Computed values

Calculations on ZnSnN2 (Pmc21) with r2SCAN meta-GGA yield a theoretical density of 6.55 g/cm^3, an energy relative to the most stable decomposition products of -70 meV/atom and a cohesive energy of the solid of 3.67 eV per atom.
Calculations on Zn4TiO5 (Cmc2_1, No. 36) with PET-MAD, harmonic, on a structure that the potential relaxed and DFT didn't yield a minimum optical mode frequency at Γ from a machine-learning force field (MLFF, imaginary modes negative) of -100 cm^-1, an ω_max(Γ) (MLIP, no LO-TO splitting) of 726 cm^-1, a MLIP-predicted frequency of the softest cell-doubling mode (negative for an unstable mode) of -100 cm^-1, a largest imaginary phonon frequency from a machine-learning potential (given as negative, 0 if none) of -100 cm^-1 and a MLIP maximum phonon frequency of 751 cm^-1.
With r2SCAN+rVV10, we obtain for NiSe2 (P6_3/mmc, No. 194) a volume per atom of 20.2 Å³ per atom. In the lab, NiSe2 (Pa-3) shows a volume of 17.67 Å³/atom (diffraction).
Calculations on the (01-15) surface of rhombohedral Sb (R-3m) with r2SCAN+D4 yield a work function φ of 4.48 eV. When Sb (R-3m) is measured, the work function is 4.56 eV (mean of literature values, surface cleanliness less certain).